DFT results

trigonal Al2FeSe4 (P-3m1) was studied in r2SCAN+rVV10, where its calculated bandgap equals 0.66 eV. tetragonal ordered HgTe0.8Se0.2 (I-4) was studied in hybrid DFT (HSE06), where its calculated bandgap equals 0.00 eV. Within hybrid DFT (HSE06), orthorhombic CrSF (Pmmn) is found to have a calculated bandgap of 1.58 eV. trigonal Hg3SiS2F6 (P-3m1) was studied in r2SCAN+rVV10, where its calculated bandgap equals 3.40 eV. trigonal Ga2Ca2SeS4 (P-3m1) was studied in hybrid DFT (HSE06), where its calculated bandgap equals 1.09 eV. Within hybrid DFT (HSE06), cubic MnLu2Se4 (Fd-3m) is found to have a calculated bandgap of 2.17 eV. Be5Te3Se2 (I-4m2) was studied in hybrid DFT (HSE06), where its calculated bandgap equals 2.63 eV. orthorhombic Ca2Na3Cl7 (Cmc21) was studied in DFT (r2SCAN), where its calculated bandgap equals 5.98 eV. LiBeN (P21/c) was studied in DD-r2SCANH, where its calculated bandgap equals 4.92 eV. ZnAlAsSe (R3m) was studied in hybrid DFT (HSE06), where its calculated bandgap equals 2.42 eV. C2Cl4F2 (C2/m) was studied in r2SCAN+D4, where its calculated bandgap equals 5.29 eV. Within DFT (r2SCAN), orthorhombic Mn5SiC (Cmcm) is found to have a calculated bandgap of 0.00 eV. Within DFT (r2SCAN), Na2Sn2Se5 (Pbca) is found to have a calculated bandgap of 1.49 eV. tetragonal SnIn2Te (I-42d) was studied in hybrid DFT (HSE06), where its calculated bandgap equals 0.32 eV. Within hybrid DFT (HSE06), monoclinic SbSe2 (C2/m) is found to have a calculated bandgap of 1.30 eV. triclinic LiGeSbSe3 (P1) was studied in hybrid DFT (HSE06), where its calculated bandgap equals 0.76 eV. Cd3Se2S (Cc) was studied in DD-r2SCANH with spin-orbit coupling, where its calculated bandgap equals 1.99 eV. CaCu2S2 (P-3m1) was studied in DD-r2SCANH with spin-orbit coupling, where its calculated bandgap equals 2.60 eV. Experimentally, BeTe (F-43m) has a band gap of 2.8 eV (indirect). wurtzite BeTe (P63mc) was studied in HSE06+D3, where its calculated bandgap equals 2.75 eV. In the lab, Nb2Ca2O7 (phase not stated) shows a band gap of 4.3 eV (powder). Within hybrid DFT (HSE06), cubic Nb2Ca2O7 (Fd-3m) is found to have a calculated bandgap of 3.05 eV. Within DD-r2SCANH, AlScO3 perovskite is found to have a calculated bandgap of 7.66 eV. In experiments on WMgO4 (P2/c), the optical gap is 4.17 eV (at an unstated temperature, by ultraviolet–visible spectroscopy, on a sample made by solid-state reaction). wolframite-type WMgO4 (P2/c) was studied in DD-RSH-CAM with spin-orbit coupling, where its calculated bandgap equals 6.16 eV. monoclinic Sn3Al2Y2 (C2/m) was studied in DFT (r2SCAN), where its calculated bandgap equals 0.00 eV. cubic Pb3Gd (Pm-3m) was studied in r2SCAN+rVV10, where its calculated bandgap equals 0.00 eV.